At the HSEsol level, natisite-type Li2TiGeO5 shows a high-frequency dielectric constant of 3.33.
According to vdW-DF-cx, HfAu3 (Pmmn) has a length of lattice vector a of 4.788 angstrom, a b-axis length of 6.016 angstrom and a c-axis length of 4.894 angstrom.
According to RPBE, VAu2 (Cmcm) (remark: in its own antiferromagnetic order) has a magnetic moment of 0.00 μB/atom.
According to r2SCAN meta-GGA, Mo2BC (Cmcm) has a volume per atom of 10.3 Å3/atom.
At the r2SCAN+D3 level, CaC2-type SrC2 shows a length of lattice vector a of 4.079 angstrom and a c-axis length of 6.786 angstrom. When SrC2 (I4/mmm) is measured, a = 4.11, c = 6.68 Å (tetragonal).
At the revPBE+D3 level, CdO (Fm-3m) shows a zone-centre transverse optical phonon frequency of 254 cm⁻¹. Measurements on CdO (Fm-3m) find a zone-centre TO phonon of 270 cm⁻¹ (cubic).
According to PBE0, CrB-type NbB has a length of lattice vector a of 3.278 angstrom, a b-axis length of 8.706 angstrom and a c-axis length of 3.157 angstrom. Experiment gives NbB (Cmcm) a = 3.297, b = 8.722, c = 3.165 Å (on the paper's own axes).
At the r2SCAN meta-GGA level, TiOCl (Pmmn) shows a computed electronic band gap of 0.37 eV. In the lab, it shows a band gap of 1.8 eV (bulk).
According to r2SCAN+rVV10, YCo3B2 (P6/mmm) has a compressional wave velocity vp of 7.33 km/s, a transverse elastic wave velocity of 4.37 km/s and a T_Debye of 653 K. When it is measured, the Debye temperature is 573 K (calorimetric, specific heat).
At the B3LYP level, MgCr2O4 (Cmcm) shows a computed direct gap Eg^dir of 4.32 eV. When MgCr2O4 (Fd-3m) is measured, the band gap is 3.47 eV (nanostructure, UV-vis absorbance).
According to HSEsol, Ni2SiO4 (Fd-3m) has an aggregate shear modulus of 114 GPa, an E (polycrystalline average) of 295 GPa, a polycrystalline Poisson's ratio ν of 0.296, a c11 of 398 GPa, a c12 of 162 GPa and a c13 of 162 GPa. Measurements on Ni2SiO4 (Fd-3m) find a shear modulus of 106 GPa (spinel, single crystal, 298 K), a C11 of 366 GPa (single crystal, 293 K, Brillouin spectroscopy) and a C12 of 155 GPa (spinel, single crystal, 298 K). Measurements on Ni2SiO4 (olivine, Pnma) find a Poisson's ratio of 0.29 (single crystal, 298 K, Hill average of single-crystal constants, Brillouin scattering).
At the OFR2 level, rock-salt NbC (Fm-3m) shows an aggregate shear modulus of 209 GPa, an E (polycrystalline average) of 512 GPa, a polycrystalline Poisson's ratio ν of 0.225, a c11 of 677 GPa, a c12 of 127 GPa and a c13 of 127 GPa. In the lab, NbC (Fm-3m) shows a shear modulus of 167 GPa (average shear modulus), a Young's modulus of 455 GPa (nanoindentation), a Poisson's ratio of 0.227, a C11 of 620 GPa (rock salt, single crystal) and a C12 of 200 GPa (rock salt, single crystal).